Calculated properties

crystal & symmetry & case & method & remark & result & experiment \\
\hline
AuHgSn₈ & #21 & under uniaxial strain of -1.6% in the [100] direction & PET-MAD-S 1.6 (machine-learned potential) & - & mean atomic volume 26.4 Å3/atom & - \\
W2O3Te3 & Cmmm & - & DFT (PBE) & - & electronic DOS in a window of about ±0.2 eV centered on the Fermi energy 0.438 states/eV per atom & - \\
HgZnTe2 & R-3m & - & r2SCAN meta-GGA & - & mean atomic volume 25.9 Å3/atom & - \\
W₃O₈ & #65 & -1.5% (001) biaxial strain & AM05 & - & electronic DOS in a window of about ±0.4 eV centered on the Fermi energy 0.297 states/eV per atom; strain energy 12.48 meV per atom; avg. in-plane stress (+ = tension) -12.40 GPa & - \\
ordered Cd₀.₅Hg₀.₅Cl₂ & - & two-dimensional (2D) nanosheet & DFT (PBE) & - & lattice parameter a 3.938 Å; lattice constant b 6.841 Å; average nearest-neighbor distance ⟨dNN⟩ 2.686 Å; vertical distance between the top and bottom atoms 2.920 Å & - \\
YScInN₃ & #156 & under uniaxial strain of -3% in the [0001] direction & HSE06 hybrid DFT & - & calculated Eg (direct) 3.196 eV & - \\
InS & C2/m & +3% biaxial strain in the (010) plane & GW (G₀W₀@PBE) & - & calculated energy gap 1.13 eV & unstrained InS (orthorhombic, Pnnm): band gap = 1.9 eV \\
Hf3ZrS6Se2 & Pm & +4.5% biaxial strain in the (001) plane & HSE06 hybrid DFT & - & calculated Eg (direct) 1.575 eV & - \\
hexagonal CsMgCl₃ & #194 & under uniaxial strain of +0.75% in the [0001] direction & r²SCAN+rVV10 & - & orientationally averaged effective hole mass (harmonic average) 1.853 m0; strain energy 0.195 meV per atom; applied uniaxial stress (σ > 0 for tension) 0.466 GPa & - \\
HfSn₃O₈ & #12 & keeping the HfTi₃O₈ lattice & SevenNet-l3i5 (machine-learned potential) & - & min. optical phonon freq. at Γ (imag. as negative) 92.75 1/cm & - \\
BaPbTi2O6 & P4/mmm & -1.5% biaxial strain in the (001) plane & LAK & doubtful: it includes the strain energy of another functional's geometry & strain energy 22.15 meV per atom & - \\
TiTaC2 & R-3m & +0.8% uniaxial strain along [1-100] & DFT (PBEsol) & - & mean atomic volume 10.5 Å3/atom & - \\
GaBP₂ & #115 & keeping the AlBP₂ lattice & HSEsol & - & calculated Eg (direct) 1.475 eV & - \\
Ca2ZrTiO6 & Fm-3m & - & DFT (PBE) & - & heat of formation -3.12 eV/atom & - \\
PtP₂ & #205 & keeping the PtAs₂ lattice & PET-OMAD-S (machine-learned potential) & - & speed of sound (longitudinal, polycrystalline) 4.973 km/s; aggregate shear-wave velocity VS 3.248 km/s; Debye temperature derived from elastic moduli 405.0 K & - \\
GeSc2SeTe3 & Imm2 & +1.5% uniaxial strain along [010] & PET-OMAD-S+D3(BJ) (machine-learned potential) & - & mean atomic volume 25.7 Å3/atom & - \\
MgCd2Se3 & Imm2 & - & PBEsol+D3(BJ) & - & CBM effective mass 0.10 m0 & - \\
LaYSc2O6 & I-42m & - & MACE-MPA-0 (machine-learned potential) & without LO-TO splitting & highest Γ-point phonon frequency 746 1/cm & - \\
MoTa₂ & #164 & keeping the NbTa₂ lattice & DFT (PBEsol) & - & calculated energy gap 0.00 eV & - \\
AgTaO3 & Pm-3m & - & PET-MAD-S 1.6 (machine-learned potential) & - & min. optical phonon freq. at Γ (imag. as negative) -32.05 1/cm & - \\
ordered Ga₀.₇₅Al₀.₂₅P & #38 & (001) plane strained biaxially by +2%, remaining dimensions unchanged & DFT (PBE) & - & calculated Eg (direct) 1.359 eV & - \\
Mn₃Co₃Pt₂ & #115 & - & DFT (PBE) & - & heat of formation -0.06 eV/atom & - \\
ordered CuI₀.₂₅Cl₀.₇₅ & #215 & -1% (111) biaxial strain & r2SCAN meta-GGA & - & CBM effective mass 0.26 m0 & - \\
BaCaVO₄ & #107 & - & CHGNet 0.3.0 (machine-learned potential) & - & mean atomic volume 14.3 Å3/atom & - \\
SnPBr & #156 & keeping the SnAsBr lattice & DFT-LDA & - & calculated energy gap 0.51 eV & - \\
RbAgBrI & #160 & - & PBE+D3(BJ) & - & mean atomic volume 34.0 Å3/atom & - \\
ordered W₀.₇₅Mo₀.₂₅Te₂ & #187 & - & r²SCAN+rVV10 & - & mean atomic volume 25.7 Å3/atom & - \\
t-HfO₂ & - & under uniaxial strain of +3% in the [100] direction & DFT-LDA & - & calculated Eg (direct) 4.519 eV & unstrained HfO2 (monoclinic, P21/c): smallest direct gap = 5.61 eV (powder, 300 K, diffuse reflectance) \\
CoNi₄Al₅ & #123 & under uniaxial strain of +0.5% in the [100] direction & DFT (PBEsol) & - & electronic DOS in a window of about ±0.2 eV centered on the Fermi energy 0.473 states/eV per atom; strain energy 0.163 meV per atom; applied uniaxial stress (σ > 0 for tension) 0.750 GPa & - \\
3C-SiC & - & 5 GPa & DFT (PBE) & - & calculated energy gap 1.35 eV & SiC (cubic, F-43m) at ambient pressure: band gap = 2.39 eV (300 K) \\
ZrN & #225 & keeping the TiN lattice & RPBE & - & electronic DOS in a window of about ±0.2 eV centered on the Fermi energy 0.269 states/eV per atom; mean Fermi speed 11.88 10⁵ m/s; G_Hill 235.5 GPa; Hill Young's modulus EH 622.8 GPa; second-order elastic constant C11 1299 GPa; second-order elastic constant C12 226.5 GPa & unstrained ZrN (fcc, Fm-3m): Young's modulus = 510 GPa; unstrained ZrN (rock salt, Fm-3m): shear modulus = 153 GPa (average shear modulus) \\
Ge₂SiN₄ & #11 & under uniaxial strain of +1% in the [100] direction & SevenNet-l3i5 (machine-learned potential) & - & mean atomic volume 12.0 Å3/atom & - \\